Calculated properties

formula; space group; case; functional; remark; result; lab value
HfZrSe4; -; sheet, -1.2% uniaxial strain in its plane, at right angles to a shortest lattice vector; PBE; -; conduction band minimum below the vacuum level 5.1 eV; -
SiGe; P-6m2; -2% uniaxial strain along [11-20]; HSE06; -; calculated minimum direct band gap 1.132 eV; -
ordered In0.25Ga0.25Al0.5Sb; Cm; under uniaxial strain of +1% in the [001] direction; HSE06@PBE; -; calculated VBM–CBM gap 1.0 eV; -
Ge3Hf3N8; P-6; -3% (0001) biaxial strain; r²SCAN; -; "unit-cell edge length a 8.256 Å; lattice parameter c 3.314 Å; crystallographic density Dx 7.346 g cm⁻³; mean nearest-neighbour distance 1.883 Å; min. Ge–1NN distance 1.815 Å; maximum first-shell Ge–neighbour separation r_max 1.911 Å"; -
InHF2; P4/mmm; -; PBE; without LO-TO splitting; highest-frequency Γ mode without LO–TO splitting 1734 cm-1; -
fresnoite (Ba2TiSi2O8); -; +3% (001) biaxial strain; r²SCAN; -; V/N 15 Å3/atom; unstrained Ba2TiSi2O8 (P4bm): volume = 16.17 Å³/atom (diffraction)
TbFe4Sb12; Im-3; -; PBE; -; unit-cell edge length a 9.167 Å; -
CSi3; Cmcm; -; LDA; -; calculated VBM–CBM gap 0.0 eV; -
Y3Sc2BN6; Cm; -; PBEsol; doubtful; electron effective mass m* 0.49 m0; -
ordered FeSe0.75Te0.25; Pmm2; +2% (001) biaxial strain; PBEsol; doubtful; "spin polarisation of the electronic states near the Fermi level -43.63 %; total energy per atom referenced to zero strain 5.601 meV atom⁻¹"; -
germanium difluoride; P212121; +1% biaxial strain in (100), no Poisson relaxation; HSE06@PBE; -; calculated VBM–CBM gap 5.2 eV; -
K2WAgBr6; Fm-3m; -; PBEsol; -; mean density of states in a window of roughly ±0.2 eV centred on EF 1.176 states/eV per atom; -